Computed values

WPtAg (space group P4/nmm) was studied in EAM (force field) (remark: without LO-TO splitting), where its highest optical phonon frequency at Γ equals 174 cm-1.
CuHg₂ScTe₄ (space group No. 8) was studied in DFT-HSE06, where its calculated smallest direct gap equals 1.111 eV.
cotunnite HfO₂ (space group No. 62) was studied in DFT-r2SCAN, where its atomic volume equals 9.9 Å^3/atom. Experimentally, HfO2 (P21/c) has a volume of 11.53 Å³/atom (diffraction).
Within DFT-r2SCAN, BaPdCdGa (space group R3m) (+2% uniaxial strain along [0001]) is found to have a ⟨ε⊥⟩ of -0.581 %.
Within DFT-r2SCAN, SnPbHf₂O₆ (space group No. 160) (remark: doubtful) is found to have a harmonic average of the effective mass of holes over crystal directions of 1.077 m_e.
Ag2In3Sn (space group Fmm2) was studied in DFT-PBEsol (remark: doubtful), where its energy of mixing ΔE_mix (reference states: AgIn₂ and AgSn₂, both in space group I4/mcm) equals -14.43 meV atom⁻¹.
LaAuS₂ (space group No. 58) was studied in BEEF-vdW, where its atomic volume equals 26.3 Å^3/atom.
Within PBEsol+DMFT, MnCoAl (space group P4/nmm) is found to have a largest long-lived d-shell local moment in the paramagnetic state of 0.691 μ_B, a largest unscreened (instantaneous) d-shell local moment of 2.014 μ_B and a ratio of the quasiparticle effective mass to the band mass of 2.174.
Cd5BeS4Se2 (space group Pmm2) was studied in DFT-r2SCAN, where its harmonic average of the effective mass of holes over crystal directions equals 0.369 m_e.
Within PET-OMat-S (machine-learned potential), Mo₃Pt₂Cu₃ (space group No. 115) (remark: without LO-TO splitting) is found to have a highest optical phonon frequency at Γ of 212 cm-1.
Within PET-OMAD-S (machine-learned potential), Mg₂ZnO₃ (space group No. 139) is found to have an atomic volume of 9.5 Å^3/atom.
ordered Sn₀.₆Si₀.₃Ge₀.₁ (space group No. 160) was studied in DFT-r2SCAN, where its lowest zone-center optical phonon frequency (negative if imaginary) equals 32.22 cm-1.